Simulation summary

crystal & symmetry & case & experimental value & method & remark & result \\
\hline
HfS2Se4Sn2 & #8 & - & - & r2SCAN+D3(BJ) & - & hole eff. mass (directional harmonic avg.) 0.542 mₑ \\
intermetallic Mo3Zn & #223 & - & - & r2SCAN+rVV10 & - & E_f 0.03 eV atom⁻¹ \\
yttrium nickel germanide YNiGe & #194 & on the lattice of LaNiGe & - & MGGAC & - & average DOS within approximately ±0.2 eV of the Fermi level 0.833 states/eV per atom; spin polarization ratio near the Fermi energy -13.98 %; largest local magnetic moment (spin contribution) 0.081 μB \\
hafnium titanium nickel germanide Hf2TiNi4Ge4 & #71 & - & - & HSE & - & average DOS within approximately ±0.4 eV of the Fermi level 0.264 states/eV per atom \\
L12 Rh3V & - & -0.8% biaxial strain in the (001) plane & - & r2SCAN+rVV10 & - & average band velocity magnitude at EF 5.157 10⁵ m/s; strain energy 2.654 meV/atom; average in-plane stress (σxx + σyy)/2 (tensile > 0) -3.992 GPa \\
rhombohedral lanthanum cobalt oxide & - & -1% biaxial strain in the (0001) plane & - & GGA-PBEsol & - & average DOS within approximately ±0.2 eV of the Fermi level 0.508 states/eV per atom; strain energy 2.555 meV/atom; average in-plane stress (σxx + σyy)/2 (tensile > 0) -3.468 GPa \\
YGa3 & Pm-3m & - & - & DFT-LDA & - & average DOS within approximately ±0.2 eV of the Fermi level 0.380 states/eV per atom; average band velocity magnitude at EF 7.989 10⁵ m/s \\
strontium mononitride & #12 & +6.75% shear strain between [100] and [010] & - & r²SCAN & - & average nearest-neighbor distance 2.219 Å; smallest first-neighbour distance of nitrogen 1.219 Å; distance from N to its farthest first-shell neighbor 2.636 Å \\
B1 plutonium monoantimonide & - & - & saturation moment per atom 0.34 μB (single crystal, 5 K, SQUID magnetization) & DFT-LDA & - & net spin moment 2.50 μB/atom \\
copper cobalt sulfide Cu2CoS3 & #59 & - & - & r2SCAN-L & - & average DOS within approximately ±0.4 eV of the Fermi level 0.658 states/eV per atom \\
CNNbZr & #51 & +0.5% biaxial strain in the (001) plane & - & GGA-PBEsol & - & R at 589 nm 36.93 %; index of refraction n for 589 nm light 2.439; optical constant k at λ = 589 nm 1.908; index of refraction n for 193 nm light 2.160; optical constant k at λ = 193 nm 2.321 \\
intermetallic Co6PdCu & #25 & - & - & EAM (force field) & - & min. optical phonon freq. at Γ (imag. as negative) 76.13 1/cm \\
barium aluminum niobate & #225 & +2% biaxial strain in the (111) plane, other dimensions held & - & DFT-LDA & - & calculated electronic band gap 2.98 eV \\
Zr3S4Te2 & C2/m & - & - & rVV10 & - & volume per atom 27.0 Å^3/atom \\
hcp Cd & P63/mmc & - & - & GGA-PBEsol & doubtful: it relaxed to a cell whose proportions differ from the given one's by over 8%; without LO-TO splitting & highest Γ-point phonon frequency 118 1/cm \\
platinum monosulfide & #131 & +0.75% biaxial strain in the (001) plane & - & r²SCAN & - & perpendicular strain ε⊥ along the (001) normal -0.589 % \\